Simulation summary

FeB-type YCu | GGA-PBEsol | calculated density: 6.109 g/cc | average nearest-neighbour interatomic distance: 2.712 angstrom | cell length a: 7.061 angstrom | cell parameter along the b axis: 4.417 angstrom | c-axis lattice parameter: 5.315 angstrom | mean distance between the copper site and the 2 closest atoms: 2.612 angstrom; vs experimental value: a = 7.094 Å (neutron diffraction, on the paper's own axes)
SnSiO4 (space group P-3m1) | MACE-MPA-0 (machine-learned potential) | atomic volume: 22 A^3/atom
H$_{12}$CuSnN$_{2}$O$_{6}$ (space group P$\bar{1}$) | PBEsol+D3(BJ) | maximum atom-resolved spin moment: 0.596 μB
CuRu$_{2}$P$_{2}$I$_{2}$ (space group F$\bar{4}$3m), -0.5% uniaxial strain along [111] | GGA-PBE | atomic volume: 21 A^3/atom
HfVPtTe6 (space group P3m1), -0.75% biaxial strain in the (0001) plane | PBE+D3(BJ) | DOS within ~0.2 eV of E$_{F}$: 0.504 states/eV per atom | spin polarization near E$_{F}$: 51.19 % | maximum atom-resolved spin moment: 1.624 μB | E$_{strain}$: 1.030 meV/atom | average of the two in-plane principal stresses (tension taken as positive): -0.815 GPa
wolframite-type NiWO$_{4}$, +1.2% uniaxial strain along [100] | GGA-PBE | reciprocal of the direction-averaged inverse hole effective mass: 2.522 m₀ | maximum atom-resolved spin moment: 1.558 μB | E$_{strain}$: 0.618 meV/atom | stress along the uniaxial loading direction (positive for tension): 1.753 GPa; vs experimental value: unstrained NiWO4 (P2/c): ordered moment 2.25 μB (single crystal, for Ni, single-crystal neutron diffraction)
Mg$_{3}$S$_{2}$Se (space group I$\bar{4}$m2) | HSE06@PBE | calculated minimum direct band gap: 3.960 eV
Sc$_{2}$AlN$_{3}$ (space group P$\bar{3}$m1), +0.8% uniaxial strain along [0001] | PBEsol0 | calculated band gap: 2.1 eV